Computed values

CoCr4O10 (space group P42/mnm) / r²SCAN+U / density 5.09 g/cm³ / energy above competing phases 43 meV/atom / states at Fermi level 0.16 per eV per atom
γ-LiFeO<sub>2</sub> / r²SCAN+U / volume 9 Å³ per atom
K<sub>5</sub>NiGe<sub>2</sub>O<sub>8</sub> (space group P-1) / r²SCAN+U (remark: the magnetic order is undecided) / net magnetic moment 0.1 μB per atom
LiFe<sub>5</sub>O<sub>8</sub> (space group R-3m) / HSE06 / formation energy -1.8 eV per atom
Zr5Te4 (space group I4/m) / PBE / volume 25 Å³ per atom [measured: volume 24.74 Å³/atom (293 K, diffraction)]
TiSiO<sub>4</sub> (space group F-43m) / LDA / density 1.93 g/cm³
Ca<sub>6</sub>PbSn<sub>2</sub> (space group P-3m1) / HSE06 / calculated least direct gap 1.04 eV
LiMnFeF<sub>6</sub> (space group P321) / r²SCAN+U / volume 12 Å³ per atom